Calculated properties

Formula; Space group; System; Method; Remark; Result; measured
ZrGa2-type TiAl₂; -; +1% uniaxial strain along [010]; EAM (force field); -; "ΔE vs. the undeformed cell 0.568 meV per atom; uniaxial stress σ (positive in tension) 1.099 GPa"; -
trigonal calcium manganese antimonide (CaMn₂Sb₂); P3̄m1; -; PBEsol; doubtful; DOS within ~0.2 eV of EF 0.299 states/eV per atom; -
rhombohedral ruthenium bismuth iron oxide (RuBi₂FeO₆); R3; -; PBEsol; -; net magnetization 0.4 Bohr magnetons per atom; -
tetragonal Ba₂Mn₂OSe₂F₂; I4/mmm; no spin; LDA+U; -; theoretical energy gap 0.0 eV; -
monoclinic ordered Ge₀.₁₈₇₅Si₀.₈₁₂₅; Pm; -0.75% biaxial strain in the (001) plane; PBE; -; "harmonic average of the effective mass of holes over crystal directions 0.190 m₀; ΔE vs. the undeformed cell 1.594 meV per atom; average of the two in-plane principal stresses (tension taken as positive) -1.582 GPa"; -
hexagonal vanadium molybdenum telluride (VMoTe₄); P6̄m2; on the lattice of TaMoTe4; LDA; -; "DOS within ~0.2 eV of EF 0.465 states/eV per atom; spin polarization ratio near the Fermi energy -14.35 %; highest spin magnetic moment among all atomic sites 0.567 μB"; -
WMoSe4; -; sheet, on the lattice of WMoS4; PBEsol; -; E_vac − E_VBM 5.1 eV; -
trigonal lutetium gallium oxide (LuGaO₃); P3m1; -2.4% biaxial strain in the (0001) plane; PBEsol; without LO-TO splitting; ω_max(Γ) 704 cm^-1; -
trigonal Pd-Ni compound PdNi; P3̄m1; -; PET-OMat-S (machine-learned potential); -; volume per atom 13 Å³/atom; -
trigonal BaSrCaMgSi₂O₈; P3m1; -; PBE; -; electron band mass 0.42 m₀; -
platinum(IV) sulfide (PtS₂); -; two-dimensional structure; WC; -; E_vac − E_VBM 6.3 eV; -
ferroelectric LiNbO3; R3c; -; HSE06@PBE; -; theoretical energy gap 5.5 eV; optical gap = 3.83 eV (optical absorption)
R-phase BFO; -; +1.2% biaxial strain in the (0001) plane; PBEsol; -; lattice strain Δd/d0 of the (0001) planes -0.999 %; -
orthorhombic copper tantalum oxide (CuTaO₃); Cmcm; -; MACE-MPA-0 (machine-learned potential); without LO-TO splitting; ω_max(Γ) 781 cm^-1; -
monoclinic Pb₂Se₂VO₈Cl; P2₁; at 4 GPa; r2SCAN; -; electron band mass 1.86 m₀; -
trigonal titanium tungsten carbide (TiWC); P3m1; -; optB88-vdW; -; volume per atom 13 Å³/atom; -
monoclinic VFeP₂S₆; C2; -; rVV10; -; "shortest S nearest-neighbour distance 2.048 Å; distance from sulfur to the furthest atom in its first coordination sphere 2.081 Å"; -
ZrSe2; P-3m1; +2% uniaxial strain along [1-100], other dimensions held; HSE06; -; theoretical minimum direct band gap 1.546 eV; unstrained ZrSe2 (P-3m1): smallest direct gap = 1.61 eV
rhombohedral potassium cadmium phosphide (KCd₄P₃); R3̄m; -; PET-OMat-S (machine-learned potential); -; lowest zone-center optical phonon frequency (negative if imaginary) 38.94 cm^-1; -
trigonal ordered GaP₀.₅Sb₀.₅; P3m1; -; PBEsol; -; "C33 140.1 GPa; C44 29.40 GPa; Voigt-Reuss-Hill Poisson ratio ν_VRH 0.257; estimated Vickers hardness (empirical correlation) 5.395 GPa; polycrystalline longitudinal elastic wave velocity vl 4.715 km s⁻¹; shear sound speed (polycrystalline) 2.697 km s⁻¹"; -
SnSiC2; R3m; +2.4% biaxial strain in the (0001) plane; PET-OMAD-S (machine-learned potential); -; volume per atom 14 Å³/atom; -
monoclinic manganese zinc telluride (MnZn₂Te₃); Cm; +0.8% uniaxial strain along [100]; PET-OMat-S (machine-learned potential); -; "ΔE vs. the undeformed cell 0.273 meV per atom; uniaxial stress σ (positive in tension) 0.357 GPa"; -
tetragonal yttrium indium fluoride (YInF₆); P4/mmm; +0.75% biaxial strain in the (110) plane; HSE06@PBE; -; theoretical energy gap 6.7 eV; -
SbBP2; P-3m1; -; rev-vdW-DF2; -; DOS within ~0.2 eV of EF 0.274 states/eV per atom; -